LDA run on tetragonal Rb3Mn2Br7(001) slab in #139, slab thickness = 13.6 Å (remark: not the ground state) finished: ionization potential = 3.61 eV
GGA-PBEsol run on rhombohedral YMn2Si(11-20) slab in #160, slab thickness = 7.7 Å (remark: doubtful) finished: surface energy = 2.14 J/m2
PBEsol+DMFT run on tetragonal IrPt4Ni5 in #123 finished: maximum long-time d-shell magnetic moment in the paramagnetic phase = 0.301 Bohr magnetons, maximum instantaneous local moment of a d shell = 1.065 Bohr magnetons
PET-OMat-S (machine-learned potential) run on trigonal TlNiGaF6 in #149 finished: G_Hill = 15.28 GPa, modulus of elasticity (Hill average) = 40.60 GPa, elastic tensor component C11 = 78.94 GPa, elastic tensor component C12 = 39.91 GPa, elastic tensor component C13 = 24.34 GPa, elastic tensor component C33 = 43.56 GPa
N12 run on rhombohedral NaTi2TaO6 in #148 finished: DOS within ~0.4 eV of EF = 0.564 states/eV per atom
SevenNet-0 (machine-learned potential) run on orthorhombic Ni4In6BiSb in #38 finished: atomic volume = 19.6 Å³ per atom
rev-vdW-DF2 run on triclinic ordered NbWSe2.5Te1.5 in #1, Bi_Te defect (site 3 of 3), 1-in-6 replacement finished: substitution energy E_sub = 0.87 eV
r²SCAN run on orthorhombic MnFePt6Ni in #42 finished: DOS within ~0.4 eV of EF = 0.621 states/eV per atom, spin polarization ratio near the Fermi energy = -7.84 %, maximum atom-resolved spin moment = 3.954 Bohr magnetons, energy of mixing ΔE_mix (reference states: Mn2Pt6Ni and Fe2Pt6Ni, both in space group Fmmm) = -0.393 meV per atom
HSE run on tetragonal Ag4Sn(110) slab in #87, slab thickness = 9.2 Å finished: electron work function = 3.71 eV
N12 run on monoclinic ScPdGa4 in #11, neutral Pd_Ga defect (6-fold site), 24-atom cell, chemical potentials of the pure elements (remark: doubtful: it includes the strain energy of another functional's geometry) finished: ΔEf = -0.78 eV
r2SCAN+rVV10 run on rhombohedral TaTe2H in #160, neutral V_H defect, 28-atom host supercell finished: total spin magnetic moment of the cell = 0.987 Bohr magnetons, maximum atom-resolved spin moment = 0.119 Bohr magnetons
HSE run on orthorhombic Ti3Ir2NiIn2Al(010) slab in #38, slab thickness = 12.6 Å (remark: doubtful: it includes the strain energy of another functional's geometry) finished: surface energy = 2.02 J/m2
HSE run on LaY2ScP4 in P2/m, Sn substituting for P (next to 1 La, 2 Sc and 3 Y), 1 in 16 finished: substitution energy E_sub = 3.00 eV
r²SCAN run on Y5Si3 in P63/mcm finished: DOS within ~0.4 eV of EF = 0.565 states/eV per atom
AM05 run on ScSbSe2Te, 2D form finished: calculated largest energy gap near the Fermi level = 0.968 eV, calculated E_gap (HOMO-LUMO) = 0.968 eV
GGA-PBEsol run on L10 CoPt finished: DOS within ~0.4 eV of EF = 1.169 states/eV per atom, spin polarization ratio near the Fermi energy = -54.20 %, maximum atom-resolved spin moment = 1.884 Bohr magnetons [expt.: ordered moment 1.7 μB (for Co, on a powder)]